Calculated properties

Calculations on trigonal Mn<sub>3</sub>PtNi<sub>2</sub>Sb<sub>3</sub> in P3m1, No. 156 with SevenNet-0 (machine-learned potential) yield an atomic volume of 18 A^3/atom.
With rev-vdW-DF2, we obtain for ZnSnPAs in Pmm2 (-0.5% uniaxial strain along [010]) an atomic volume of 25 A^3/atom.
With PET-OMat-S (machine-learned potential), we obtain for orthorhombic Cu<sub>3</sub>CTe in Amm2, No. 38 (remark: doubtful) an atomic volume of 14 A^3/atom.
With PBE, we obtain for monoclinic Al<sub>2</sub>TaNbO<sub>8</sub> in Cm, No. 8 (-1.2% biaxial strain in the (010) plane) an atomic volume of 12 A^3/atom.
Calculations on β-Sn3N4 in P63/m (+0.75% uniaxial strain along [11-20]) with MACE-MPA-0 (machine-learned potential) yield an atomic volume of 17 A^3/atom.
With optB88-vdW, we obtain for orthorhombic W<sub>2</sub>Se<sub>3</sub>Te in Imm2, No. 44 (Imm2 order with 36% unlike pairs) an atomic volume of 23 A^3/atom.
With LDA, we obtain for orthorhombic Zr<sub>3</sub>Ti<sub>3</sub>In<sub>2</sub>C<sub>2</sub> in Pmmm, No. 47 an atomic volume of 16 A^3/atom.
With PBEsol, we obtain for orthorhombic CsGeBrI<sub>2</sub> in Pmm2, No. 25 an atomic volume of 38 A^3/atom.
With PET-OMat-S (machine-learned potential), we obtain for rhombohedral CdZn<sub>3</sub>S<sub>3</sub>Se in R3m, No. 160 (-0.5% uniaxial strain along [0001]) an atomic volume of 22 A^3/atom.
With PBEsol, we obtain for InGa2PSb2 in I-4m2 an atomic volume of 27 A^3/atom.
With PET-OMAD-S (machine-learned potential), we obtain for tetragonal HfH<sub>2</sub> an atomic volume of 8 A^3/atom. As measured, it has a volume of 8.79 Å³/atom (diffraction).
Calculations on trigonal HfWZrC<sub>3</sub> in P-3m1, No. 164 (at 15 GPa) with r2SCAN yield an atomic volume of 11 A^3/atom.
With PBE+D3(BJ), we obtain for monoclinic WMoSe<sub>4</sub> in C2/m, No. 12 (-4.5% uniaxial strain along [010]) an atomic volume of 19 A^3/atom.
With rigid-ion Morse (force field), we obtain for rhombohedral ScAlO<sub>3</sub> in R3c, No. 161 (+1.5% biaxial strain in the (0001) plane) an atomic volume of 10 A^3/atom. Experimentally, unstrained ScAlO3 (Pnma) has a volume of 9.30 Å³/atom (293 K, diffraction).
Calculations on tetragonal AgCuSn in I4/mmm, No. 139 (+1% uniaxial strain along [110]) with PET-MAD-S 1.6 (machine-learned potential) yield an atomic volume of 18 A^3/atom.
Calculations on monoclinic TiPt<sub>2</sub>NiSi<sub>4</sub> in Pm, No. 6 with MACE-MPA-0 (machine-learned potential) yield an atomic volume of 15 A^3/atom.